Simulation summary

Calculations on the (100) Ba3PtTe2 surface (Fddd, no. 70) with the study of adsorption in HSE06 (starting from r2SCAN's structures) yield a H adsorption energy (HSE06) of 0.01 eV.
With r²SCAN, we obtain for the (151) surface of ScGaGe (Cmcm) a surface energy of 0.93 J/m².
With r²SCAN, we obtain for Ba3Sc2Cu6Pb2O5 (Pmm2, no. 25) a mean atomic volume of 17.5 Å3/atom.
Calculations on Ni3V2O8 (P4332) (ion: Cu, by: interstitial, directions: 1) with a learned potential (on structures that it relaxed and DFT didn't) yield a ML-potential diffusion barrier for interstitial copper along the most favourable path of 2.67 eV.
Calculations on the (10-1) surface of ZnTa2O6 (C2) with GGA-PBEsol yield a surface energy of 0.64 J/m².
Calculations on GaSb3O6(PO4)2 (R-3m, no. 166) with a fit to the RPA's screening (on r2SCAN's bands) yield an inverse screening length μ of 1.39 Å⁻¹.
With r2SCAN+rVV10, we obtain for Ta3Se2 (I4/mmm) a density of 12.00 g cm⁻³, an energy above the convex hull of competing phases of 37 meV per atom, a crystal binding energy relative to isolated atoms of 6.67 eV/atom and a Fermi-level density of states of 0.35 per eV per atom.
With r²SCAN, we obtain for LuPt2In (P6_3/mmc, no. 194) a magnetic moment of 0.00 μB per atom.
With r²SCAN, we obtain for the (001) Mg3Rh2Pd2Bi surface (P4/nmm, no. 129) a ΔE_H* (r2SCAN) of -0.65 eV.
With r²SCAN, we obtain for ThZr2O6 (C2/m, no. 12) a mean atomic volume of 14.7 Å3/atom.
With HSE, we obtain for LiAgSiS3 (C222_1, no. 20) a computed Eg of 3.30 eV.
Calculations on the (100) Zr8C2N surface (C2/m, no. 12) with r2SCAN+rVV10 yield a surface energy of 1.96 J/m².
Calculations on a H interstitial in NbNiSn (F-43m, no. 216) with r²SCAN yield an E_bind (single H interstitial) of -0.48 eV, a ΔV on adding one H atom of 4.9 Å3 and a change in total magnetization of the cell upon insertion of one H atom of 0.00 μ_B.
When WMoSe2S2 (alloy, P63/mmc) is measured, the optical gap is 1.74 eV (nanostructure, UV-Vis absorbance). With HSE, we obtain for WMoSe2S2 (P-6m2, no. 187) a computed Eg^dir of 0.88 eV and a computed band gap with SOC of 0.59 eV.
With r²SCAN, we obtain for the (110) NiSi surface (Pmmn, no. 59) (nonmagnetic calculation) a surface energy of 0.97 J/m².
Calculations on Li3InSb2 (I-42d) with r2SCAN+rVV10 yield a total (electronic + ionic) dielectric constant ε0 for screening of a point charge of 16.3.
With r2SCAN+U, we obtain for trirutile V2WO6 a bulk modulus of 226 GPa.
With HSEsol, we obtain for Sr2GeSiP4 (I-4, no. 82) a formation energy per atom of -0.71 eV/atom.
Calculations on Bi5Hf2Ta15Nb2O54 (P1, no. 1) with r2SCANh yield a formation energy per atom of -2.83 eV/atom.
Calculations on the (0001) surface of Ge3Se5 (P-3m1) with r²SCAN yield a surface energy of 0.05 J/m².
Calculations on AgIrO3 (P-1) with r²SCAN yield a mean atomic volume of 13.2 Å3/atom.
With HSE, we obtain for Hg4SiTe6 (P2_13, no. 198) a computed Eg^dir of 0.45 eV.
With HSE, we obtain for Sc2OsSi (F-43m, no. 216) a computed Eg^dir of 1.55 eV and a computed band gap with SOC of 0.36 eV.
Calculations on the (110) Li2SnTeO6 surface (Pnn2, no. 34) with r2SCAN+rVV10 (remark: from the mean of two faces 0.4 eV apart) yield a semilocal ionisation potential IP = E_vac − EV of 7.12 eV and an electron affinity at the semilocal level of 4.00 eV.
Calculations on Zn15Hf16SnO48 (R3, no. 146) with HSE yield a density of 8.35 g cm⁻³.
Calculations on Ag2SiTe3 (Cmc2_1, no. 36) with HSE yield a magnetic moment of 0.00 μB per atom.
Calculations on the (310) HfMo surface (Pm-3m, no. 221) with r²SCAN yield a surface energy of 2.14 J/m².
With r2SCAN+rVV10, we obtain for the (211) In4TiO4 surface (I-4, no. 82) a surface energy of 0.40 J/m².
With r2SCAN+rVV10, we obtain for HfAsSe (P4/nmm, no. 129) a magnetic moment of 0.00 μB per atom.
Calculations on Hf4Sb2Te3S8 (P3, no. 143) with r2SCAN+rVV10 yield a density of 5.38 g cm⁻³, an energy above the convex hull of competing phases of 59 meV per atom and a crystal binding energy relative to isolated atoms of 5.05 eV/atom.
With r²SCAN, we obtain for Nb4Al4Si4C11 (R-3m, no. 166) a magnetic moment of 0.00 μB per atom.
Calculations on Ba2BiNbO6 (R-3, no. 148) with HSE yield a magnetic moment of 0.00 μB per atom.